Simulation summary

PBE phonon scattering with HSE06-matched bands in an energy-diffusion equation run on 1e15 cm⁻³ doped InP of thickness 1.55 µm finished: drift velocity of electrons at breakdown = 0.588 10⁷ cm/s
GGA-PBE run on LaLiGe [No. 189] finished: E_f = -0.69 eV per atom
r²SCAN run on GaScBa2O5 [No. 74] finished: ρ = 5.67 g cm⁻³, decomposition energy (negative if stable) = -11 meV per atom, cohesive energy = 5.83 eV per atom
RPBE run on 3R-indium zinc sulfide, compare: structure finished: electronic band gap from the Hammer–Hansen–Nørskov (RPBE) functional = 0.94 eV [measured: band gap 2.86 eV (300 K, direct, allowed, optical)]
r2SCAN+rVV10 run on beryllium dihydroxide (Be(OH)2) [No. 115] finished: volume = 6.6 Å3/atom [measured: Be(OH)2 (P212121): volume 7.36 Å³/atom (5 K, diffraction)]
r2SCAN+rVV10 run on ZrNF [P4/nmm] finished: E_f = -2.80 eV per atom
HSE06+D3 run on Bi4YO4Cl7 [No. 2] finished: E_f = -1.66 eV per atom
r2SCAN+rVV10 run on CuYTe2 [No. 186] finished: E_f = -1.04 eV per atom
r²SCAN run on Pb3Te4 [No. 166] finished: volume = 34.6 Å3/atom
r2SCAN+rVV10 run on nickel polonide (NiPo) [No. 194], (11-20) face, different cut, spin-unpolarized finished: WF = 4.46 eV
r²SCAN run on NaBaAl4O6N [P31c] finished: ρ = 3.88 g cm⁻³, cohesive energy = 5.92 eV per atom
r²SCAN run on Pt2AcGe2(213) surface [No. 139] finished: surface energy per unit area = 1.19 J/m^2
r²SCAN run on clinoenstatite (MgSiO3) [P21/c] finished: ρ = 3.21 g cm⁻³, decomposition energy (negative if stable) = -7 meV per atom, cohesive energy = 6.05 eV per atom [measured: density 3.19 g/cm³ (clinoenstatite)]
r²SCAN run on Sn2OSe [No. 62] finished: E_f = -0.84 eV per atom
VASP (PBEsol) run on aluminum-doped 4H-SiC with a doping concentration of 10^17.9 cm⁻³, grown at 1200 °C, an anion share of 1 and a hydrogen pressure of 10^−1 bar (remark: hydrogen from H2 or its compound with the anion, whichever gives it the lower chemical potential) finished: log₁₀(p/cm⁻³) = 17.38, supersaturation Δμ = -0.821 eV
HSE run on SbAsO4 [No. 11] finished: calculated energy band gap = 4.70 eV
r²SCAN run on PdLaGe [No. 59] finished: decomposition energy (negative if stable) = 7 meV per atom, N(EF) = 0.51 per eV per atom
r²SCAN run on YTaON2 [Cc], (011) surface finished: surface energy per unit area = 1.69 J/m^2
r2SCAN+rVV10 run on CsCl-type InRh(110) surface [No. 221] finished: surface energy per unit area = 1.46 J/m^2
VASP (RPBE) run on Pt/Ni/Ru(0001), 200 °C finished: minimum site-exchange energy with the second layer = 0.29 eV, CO–metal stretching vibration frequency in the atop geometry = 456 cm^-1, temperature of desorption = 272 K, Θ_CO = 0.007 ML
GGA-PBE run on surface of H2N–Si–O–Si(O)–F dimers (strain ε = +0.5%) finished: strain and steric energy = 0.28 eV per dimer, ionization energy (IE) = 5.27 eV
VASP (PBEsol with hybrid band edges) run on 10^20.53 cm⁻³ Zn-doped GaSb from growth at 700 °C and anion share 1 (remark: in holes, at the solubility limit) finished: log10 of the maximum achievable doping in cm⁻³ = 20.49
r²SCAN run on Mo3P7(211) surface [No. 229], another cut of the same face finished: surface energy per unit area = 1.15 J/m^2
RPBE run on Os2PrB2(111) surface [No. 70] (remark: on (111), nearest to B and Os) finished: RPBE energy barrier for dissociative chemisorption of N2(g) = 0.38 eV, dissociation barrier of adsorbed N2 (RPBE) = 1.43 eV, RPBE energy of the N2 dissociation transition state relative to the gas-phase molecule and clean surface = 0.38 eV, RPBE energy of N2 fragments coadsorbed on neighboring sites = -0.89 eV